DFT results

| Formula | Space group | Case | observed | Functional | Remark | Result |
|---|---|---|---|---|---|---|
| Mg4Zn3O7 | No. 12 | neutral vacancy on the O sublattice (V(O)) (site 4 of 4), 56-atom simulation cell | - | HSE03 | - | calculated widest gap near the Fermi level 2.911 eV; calculated gap between filled and empty levels 2.911 eV |
| Cd2AsCl(11-20) slab | No. 160 | 6.6 Å thin film | - | PBE+D3(BJ) | doubtful: it includes the strain energy of another functional's geometry | surface energy 0.3 J/m² |
| ZrTiO4(1 0 0) slab | No. 31 | 7.8 Å thin film | - | GGA-PBE | doubtful: it includes the strain energy of another functional's geometry | surface energy 0.4 J/m² |
| Zr2CO | No. 123 | neutral vacancy on the Zr sublattice (V(Zr)) (next to 4 C and 2 O), 32-atom simulation cell | - | GGA-PBEsol | - | density of states within about 0.4 eV of the Fermi level 0.326 states/eV per atom |
| HfZr3O8 | No. 121 | Y at the Zr position (Y(Zr)) (site 2 of 2), 8.33% Y doping | - | GGA-PBEsol | doubtful: the moment doesn't fit the electron count, so bands are partly filled on this k-mesh | net spin moment of the cell 0.771 μB; largest spin moment on one atom 0.038 μB |
| HfTiO4(0 1 0) slab | No. 18 | 5.1 Å thin film | HfTiO4 (orthorhombic, Pbcn): optical gap = 3.42 eV (film, as deposited, indirect allowed transition, XPS Hf:Ti 0.48:0.52, optical absorption) | HSE | - | calculated band gap 4.5 eV |
| Al6P3Sb2As(1 0 0) slab | No. 5 | 12.3 Å thin film | - | HSE06@PBE | - | calculated smallest direct gap 1.518 eV |
| InSb | - | (10-10)-cut slab, around 12 angstroms thick, outermost antimony swapped out for phosphorus | - | PBE+D3 | - | ionization potential 4.9 eV |
| Ge3Si3N8 | No. 174 | neutral Si-on-Ge antisite (Si(Ge)), 28-atom supercell, referenced to the pure elements | - | GGA-PBEsol | - | formation energy -2.5 eV |
| Al3InGa2N6 | P1 | neutral Ga vacancy (site 2 of 2), 36-atom cell | - | r²SCAN | - | calculated widest gap near the Fermi level 1.464 eV; calculated gap between filled and empty levels 0.089 eV |
| Cd4Te3Se | No. 215 | - | - | PBE+D3(BJ) | - | volume 34 Å³ per atom |
| RuNbO4(1 0 0) slab | No. 65 | 13.0 Å thin film | - | optB88-vdW | - | density of states within about 0.2 eV of the Fermi level 0.700 states/eV per atom |
| TaSe2 | P63/mmc | sheet, 2 layers | TaSe2 (P63/mmc): work function = 5.5 eV (film, 4 layers, in-situ ultraviolet photoemission) | PBE+D3(BJ) | - | work function 5.4 eV |
| Pt2Ge3(1 0 0) slab | No. 62 | 8.2 Å thin film | - | GGA-PBEsol | - | work function 4.9 eV |
| Ga5AlN5P | No. 146 | - | - | GGA-PBEsol | - | calculated widest gap near the Fermi level 1.516 eV; calculated gap between filled and empty levels 1.516 eV |
| InGa2Se2S | - | sheet | - | r²SCAN | - | ionization potential 6.1 eV |